| Crystal | Space group | experiment | Theory | Volume per atom [Å³/atom] |
|---|---|---|---|---|
| Ta2MoCN2 | Amm2 | - | DFT (PBEsol) | 11 |
| LaErO3 | P3m1 | LaErO3 (Pnma): volume = 15.00 Å³/atom (diffraction) | DFT (PBE) | 15 |